Simulation summary

| Formula | Symmetry | measured | Functional | Remark | Bulk modulus [GPa] |
|---|---|---|---|---|---|
| Cd3Mg2S4Se | Imm2, no. 44 | - | PET-OMat-S (machine-learned potential) | - | 69 |
| MoTi3Hf2N6 | Cm, no. 8 | - | SevenNet-0 (machine-learned potential) | - | 259 |
| TiHf2CN2 | P-3m1 | - | PET-OMat-S (machine-learned potential) | - | 245 |
| AuPt | P4/mmm | - | CHGNet 0.3.0 (machine-learned potential) | - | 207 |
| Al2In3PSb4 | R3m, no. 160 | - | MACE-MPA-0 (machine-learned potential) | - | 47 |
| Hf4C3N | Pm-3m | - | MACE-MPA-0 (machine-learned potential) | - | 304 |
| B20 cobalt monosilicide | P2_13, no. 198 | bulk modulus = 207 GPa | GGA-PBE | - | 214 |
| Re2ZrHfSi2 | Amm2, no. 38 | - | PET-OMAD-S (machine-learned potential) | - | 211 |
| CuTi | P6_3/mmc, no. 194 | - | EAM (force field) | doubtful: it relaxed to a cell whose proportions differ from the given one's by over 8% | 96 |
| Sr2PtSeO6 | C2/m | - | GGA-PBEsol | - | 64 |
| tetra-auricupride (CuAu) | - | CuAu (alloy, Fm-3m): bulk modulus = 163 GPa ((C11+2C12)/3 from measured elastic constants) | GGA-PBE | - | 141 |
| Bi2AuAgBa2 | P-6m2, no. 187 | - | PET-OMat-S (machine-learned potential) | - | 34 |
| Ta2WN3 | P3 | - | MACE-MPA-0 (machine-learned potential) | - | 290 |
| rock-salt yttrium monoarsenide | - | - | AM05 | - | 81 |
| Ag2Ga2TeSe3 | Fmm2 | - | r²SCAN | - | 54 |
| copper(I) aluminate | R3m, no. 160 | CuAlO2 (R-3m): bulk modulus = 200 GPa (high-pressure X-ray diffraction) | SevenNet-0 (machine-learned potential) | - | 125 |